crystal	space group	case	method	remark	result	measured
dolomite CaMg(CO3)2	-	Li at the Mg position (Li_Mg)	r2SCAN with HSE06 band edges	further charges may be stable	emission FWHM at 300 K for electron capture in charge state 0 0.86 eV	-
monoclinic C2 O6 Ti1	P21/c	(001) slab, top layer a half layer of O, then C, from the bulk band edges	r2SCAN	-	electron affinity 5.5 eV	-
Hf3Al3C5	P63/mmc	dilute O solute on C's site	r2SCAN	-	solution enthalpy at the solid solubility limit 1.81 eV; ΔV on adding the solute -0.8 Å³ per solute atom	-
YPdPt2	P4/mmm	(100) surface, ending in YPt over PdPt	r2SCAN	-	vacuum work function 3.8 eV	-
orthorhombic Cd1 Cs2 Se8 Sn3	P212121	Se vacancy (V_Se), 4a site at (0.03, 0.87, 0.46)	DD-RSH-CAM	further charges may be stable	trap level Et − Ev (2+/0) 0.68 eV; trap depth Ec − Et (2+/0) 1.92 eV	-
beta-Si3N4	-	P-P pair (P_Si–P_Si)	r2SCAN	some electrons of P_Si–P_Si(-4) may be the host's own; P_Si–P_Si(-4) may not be converged; some electrons of P_Si(-3) may be the host's own	pair binding energy for (P_Si-P_Si)^{4-} from P_Si^{3-} + P_Si^{-} (> 0 is attractive) -0.46 eV	-
monoclinic ZrO2	P21/c	Ca-Ti pair (Ca_Zr–Ti_Zr)	HSE06	the host may rearrange around Ca_Zr–Ti_Zr(+1); a lower state of Ca_Zr–Ti_Zr(+1) may be missing; the host may rearrange around Ca_Zr(0); the host may rearrange around Ti_Zr(+2)	pair binding energy for Fermi level at the host's own trapped hole's level (> 0 is attractive) 0.81 eV	-
O2 Si1	-	migration of the S interstitial, α-quartz, q=-2	r2SCAN	this method missed its lab check	Em along [0 0 1] 0.46 eV	-
beta-FeSi2	-	Al at the Si position (Al_Si), 16g (0.13, 0.04, 0.73)	r2SCAN with HSE06 band edges	-	number of singly occupied orbitals in the 0 charge state 1; number of singly occupied orbitals in the -1 charge state 0.00	-
ScGaO3	C2/c	neutral Sc vacancy, site 4e at 0 0.1 0.25, Sc-rich	r2SCAN	-	ΔEf 13.2 eV	-
monoclinic Mg1 Te3 Zn2	Cc	(010) slab, top layer MgZnTe2, then MgZnTe2, from the bulk band edges	r2SCAN+rVV10	-	ionization potential (IP) 5.6 eV	-
anatase TiO2	-	Mg at the Ti position (Mg_Ti)	r2SCAN	-	metastable trap level Et − Ev (0/-) 0.29 eV; metastable trap level Et − Ev (-/2-) 0.23 eV	-
cubic As1 Te1	Fm-3m	(100) slab, top layer As1 Te1, then As1 Te1	r2SCAN+rVV10	-	vacuum work function 4.4 eV	-
tetragonal Mg1 Te2 Zn1	I-42d	Sm at the Zn position (Sm_Zn), Δμ at the growth limit of lowest defect ΔHf	r2SCAN+rVV10 with HSE06 band edges	further charges may be stable	charge-state +1 formation energy (EF at the VB maximum) 0.17 eV; charge-state 0 formation energy (EF at the VB maximum) 2.42 eV; charge-state -1 formation energy (EF at the VB maximum) 5.43 eV; charge-state -2 formation energy (EF at the VB maximum) 8.64 eV	-
tetragonal Al1 B1 Cu2 Se4	I-4	(101) slab, top layer Cu, then Se and, on the other side, top layer Se, then B, Se and Al	r2SCAN	-	avg. surface energy γs 0.37 J/m^2; lowest empty surface level below the bottom of the conduction band 0.26 eV; average isotropic surface stress (positive = tensile) 0.2 N/m	-
beta-InSe	-	(0001) slab, top layer Se, then In, from the bulk band edges	r2SCAN+rVV10	-	electron affinity 4.7 eV	InSe (layered, R3m): electron affinity = 4.45 eV (few layers)
CuPt-ordered In2AsP	R3m	-	r2SCAN+rVV10 with HSE06 band edges	-	p-type Fermi-level pinning energy relative to the valence band maximum -0.50 eV; n-type pinning energy below the conduction band minimum -0.96 eV	-
KSi2P3	C2/c	C on P's site, site 8f at 0.15 0.32 0.82	r2SCAN with HSE06 band edges	further charges may be stable	trap level Et − Ev (0/-) 0.79 eV; trap depth Ec − Et (0/-) 0.89 eV	-
rhombohedral Ag1 F10 Sr4	R-3m	(01-18) slab, top layer F, then Sr, from the bulk band edges	r2SCAN	-	electron affinity 5.7 eV	-
VCrO3	R-3c	random alloy	r2SCAN+U	-	volume 10 Å³ per atom	-
tetragonal Ba1 Ge1 Mg1	P4/nmm	neutral Ba vacancy (V_Ba), Ba-rich growth conditions	r2SCAN	-	unrelaxed defect formation energy 2.77 eV	-
cubic Cd4 Se1 Te3	P-43m	F at the Se position (F_Se), Δμ at the growth limit of lowest defect ΔHf	r2SCAN+rVV10 with HSE06 band edges	-	formation energy (EF = Eg/2) 1.12 eV	-
trigonal Fr1 O8 Sc1 Se2	P-3	electron self-trapping	r2SCAN	-	E_trap 1.53 eV; energy level below the conduction band minimum 3.71 eV; distortion energy E_dist 2.18 eV; hopping activation energy Ea 0.92 eV	-
hexagonal Al4 C4 Si1	P63mc	C vacancy (V_C), 2b position, fractional coordinates 1/3, 2/3, 0.98	HSE06	further charges may be stable	trap level Et − Ev (2+/+) 1.44 eV; trap depth Ec − Et (2+/+) 0.50 eV; trap level Et − Ev (+/0) 1.58 eV; trap depth Ec − Et (+/0) 0.35 eV	-